cubic MoTi$_{3}$ (Fm$\bar{3}$m) was studied in LDA (VWN), where its magnetic moment equals 0.00 μB/atom. Within PET-OMat-S (machine-learned potential), rhombohedral CrVCSi (R3m) (remark: without LO-TO splitting) is found to have a highest zone-center phonon of 710 cm-1. hexagonal BiSnCu$_{2}$ (P$\bar{6}$m2) was studied in DFT (PBE), where its density of states within about 0.2 eV of the Fermi level equals 0.395 states/eV per atom. Within DFT (PBE), CoNi3Si8 (P4/mmm) is found to have a density of states within about 0.4 eV of the Fermi level of 0.182 states/eV per atom. Within DFT (PBE), monoclinic InGaO3 (C2/m) (-3% biaxial strain in the (001) plane) is found to have a theoretical smallest direct gap of 1.982 eV. Experiment gives unstrained InGaO3 (β-Ga2O3 type, C2/m) a band gap of 3.3 eV (approximate). Within PET-MAD-S 1.6 (machine-learned potential), orthorhombic ordered Ge$_{0.875}$Si$_{0.125}$ (Pmm2) ((100) biaxial strain, ε = +3%) (remark: without LO-TO splitting) is found to have a highest zone-center phonon of 369 cm-1. trigonal Zn$_{2}$CaP$_{2}$ (P$\bar{3}$m1) ((10$\bar{1}$0) plane strained biaxially by +3%, remaining dimensions unchanged) was studied in DFT (PBEsol), where its energy relative to the unstrained cell equals 16.47 meV/atom and its mean in-plane stress, positive in tension equals 4.726 GPa. orthorhombic ordered Ba$_{0.5}$Ca$_{0.5}$TiO$_{3}$ (Imm2) ((001) biaxial strain, ε = -1%) was studied in DFT (PBEsol) (remark: doubtful), where its hole mass (harmonic mean over directions) equals 1.464 m_e. orthorhombic ordered Ga$_{0.75}$Al$_{0.25}$Sb (Amm2) (pressurized to 1.5 GPa) was studied in DFT (PBE), where its theoretical smallest direct gap equals 0.393 eV. Within MACE-MPA-0 (machine-learned potential), tetragonal Al$_{2}$CoRh (P4/mmm) is found to have a shear modulus (Hill average) of 108.0 GPa, a Young's modulus (Hill average) of 273.8 GPa, an elastic constant C11 of 322.8 GPa, an elastic constant C12 of 131.7 GPa, an elastic constant C13 of 137.5 GPa and an elastic constant C33 of 305.8 GPa. MgS2 (R-3m) (started as C2/m) was studied in DFT (PBE), where its density equals 2.343 g/cm³, its mean distance to the nearest neighbour equals 2.270 Å, its lattice constant a equals 3.977 Å, its lattice constant c equals 13.72 Å and its shortest distance from Mg to another atom equals 2.608 Å. Within DFT (PBE), trigonal WVN$_{2}$ (P$\bar{3}$m1) is found to have a lowest optical phonon at the zone centre (negative if imaginary) of 201.8 cm⁻¹. trigonal ordered Cd$_{0.5}$Zn$_{0.5}$S$_{0.5}$Se$_{0.5}$ (P3m1) was studied in PBE+D3(BJ), where its theoretical smallest direct gap equals 1.212 eV. In the lab, Cd0.5Zn0.5S0.5Se0.5 (wurtzite, P63mc) shows a band gap of 2.43 eV (film, 300 K, optical transmission). Within HSE06 hybrid DFT, orthorhombic ordered AlP$_{0.75}$As$_{0.25}$ (Amm2) is found to have a theoretical band gap of 2.04 eV. trigonal S (P3$_{2}$21) (uniaxial strain ∥ [1$\bar{1}$00]: +1.5%) was studied in HSE06 hybrid DFT, where its theoretical smallest direct gap equals 3.204 eV. Within rev-vdW-DF2, monoclinic CuCo (C2/m) is found to have a density of states within about 0.2 eV of the Fermi level of 0.855 states/eV per atom, a mean Fermi velocity of 2.962 10⁵ m/s, a spin polarisation near the Fermi level of -61.15 % and a largest spin moment on one atom of 1.506 μB. Within PET-OMat-S (machine-learned potential), TiWO5 (Pm) (-1% biaxial strain in the (001) plane) is found to have a volume of 12.2 Å³/atom. low quartz (SiO$_{2}$) ((0001) plane strained biaxially by +2.4%, remaining dimensions unchanged) was studied in DFT (PBEsol) (remark: doubtful), where its hole mass (harmonic mean over directions) equals 3.559 m_e. monoclinic CuMg$_{5}$O$_{6}$ (C2/m) was studied in DFT (PBE), where its density equals 4.040 g/cm³, its mean distance to the nearest neighbour equals 2.091 Å, its lattice constant a equals 12.99 Å, its lattice constant b equals 3.027 Å, its lattice constant c equals 6.043 Å and its β of the conventional cell equals 103.4 °. hexagonal Os (P6$_{3}$/mmc) (pressurized to 5 GPa) was studied in LAK, where its volume equals 14.1 Å³/atom. Experiment gives Os (P63/mmc) at ambient pressure a volume of 13.98 Å³/atom (diffraction). Within DFT (PBEsol), tetragonal ordered Sr$_{0.5}$Ca$_{0.5}$AlO$_{3}$ (P4/mmm) (uniaxial strain ∥ [001]: -0.75%) is found to have a density of states within about 0.2 eV of the Fermi level of 0.635 states/eV per atom. Within DFT (PBE), cubic AlAg$_{3}$ (Fm$\bar{3}$m) is found to have a formation energy of -0.04 eV/atom. Within HSE06@PBE, trigonal ordered Ga$_{0.5}$Al$_{0.5}$N (P3m1) is found to have a theoretical band gap of 3.88 eV. rhombohedral Mo$_{2}$Nb$_{2}$O$_{11}$ (R$\bar{3}$m) (lattice parameters set to V$_{2}$Mo$_{2}$O$_{11}$ values) was studied in LDA+U (remark: doubtful), where its hole mass (harmonic mean over directions) equals 2.094 m_e.